How well do first-principles methods describe LuIrSi (Pnma)?

Volume
- experiment: 16.97 Å³/atom (diffraction)
- calculated, r2SCAN+rVV10: 16.84 Å³/atom
- calculated, r²SCAN: 17 Å³/atom
- calculated, GGA-PBE: 17.27 Å³/atom